We ran DFT-PBEsol on Sn7Si (I-42m) and found that its formation energy from the elements is 0.1 eV/atom.
When the Ir-In compound Ir₃In (#139) is calculated with vdW-DF3-opt2, the average DOS within approximately ±0.2 eV of the Fermi level is 0.648 states/eV per atom and the average electron speed at the Fermi level is 2.575 10⁵ m/s.
We ran PET-OMAD-S (machine-learned potential) on CdSnPAs (I212121) (-2% biaxial strain in the (100) plane) and found that its min. optical phonon freq. at Γ (imag. as negative) is 48.65 cm^-1.
When Si₅C₃ (#160) (-1% [0001] uniaxial strain) is calculated with DFT-r2SCAN (remark: without LO-TO splitting), the maximum zone-center phonon frequency (no LO-TO splitting) is 826 cm^-1.
When TlTeS (#1) (+1.5% (001) biaxial strain) is calculated with r2SCAN+SOC, the strain energy per atom is 0.900 meV atom⁻¹ and the mean in-plane stress (negative in compression) is 0.304 GPa.
When AgCu2SbSe4 (I-42m) is calculated with DFT-PBEsol, the C33 is 78.03 GPa, the C44 is 24.95 GPa, the ν (Hill average) is 0.370, the speed of sound (longitudinal, polycrystalline) is 3.865 km/s, the transverse wave speed cT in a polycrystalline solid is 1.756 km/s and the Debye temperature (elastic) is 205.7 K.
We ran HSEsol on the calcium rhenium fluoride CaReF₆ (#148) (-1% (11-20) biaxial strain) and found that its net magnetization is 0.4 μ_B/atom.
When Nb5Pd (Cmmm) (+2% biaxial strain in the (010) plane) is calculated with DFT-PBEsol (remark: without LO-TO splitting), the maximum zone-center phonon frequency (no LO-TO splitting) is 224 cm^-1.
When Ge₅SnS₅Te (#156) (-2.4% (0001) biaxial strain) is calculated with DFT-HSE06 (remark: doubtful: the gap is so narrow that the bands may be crossed or inverted), the calculated Eg (direct) is 1.237 eV.
We ran DFT (LDA) on CaNiLiGa (R3m) (on the lattice of SrNiLiGa) (remark: doubtful) and found that its average electron speed at the Fermi level is 4.241 10⁵ m/s.
We ran r2SCAN+rVV10 on the nickel germanide Ni₃Ge (#194) (+2.4% [1-100] uniaxial strain) and found that its calculated Eg is 0.0 eV.
We ran DFT-HSE06 on rhombohedral perovskite LaAlO₃ (under +2.25% shear between [1-100] and [11-20]) and found that its calculated Eg is 5.1 eV. Experiment gives unstrained LaAlO3 (R-3c) a band gap of 5.6 eV (single crystal, optical measurement).
We ran DFT-PBEsol on the silver zinc gallium selenide AgZnGaSe₃ (#8) and found that its min. optical phonon freq. at Γ (imag. as negative) is 34.81 cm^-1, its average lattice thermal conductivity at 300 K is 2.712 W/(m K) and its isotopically pure lattice thermal conductivity κ_pure at 300 K, averaged over x, y and z is 2.736 W/(m K).
When W₃Se₂Te₄ (#156) is calculated with DFT (LDA), the calculated Eg (direct) is 0.564 eV.
We ran DFT-r2SCAN on the Hf-Rh-Cu-Zn compound HfRhCuZn (#119) and found that its average DOS within approximately ±0.2 eV of the Fermi level is 0.351 states/eV per atom, its average electron speed at the Fermi level is 2.780 10⁵ m/s, its direction-averaged ωp is 2.499 eV, its ωp (basal plane) is 2.896 eV, its Drude ħω_p (c-axis component) is 1.402 eV and its orientation-averaged ρλ product is 36.08 10⁻¹⁶ Ω m².
We ran MS-PBEl on CaLa2VO6 (R-3) and found that its net magnetization is 0.1 μ_B/atom.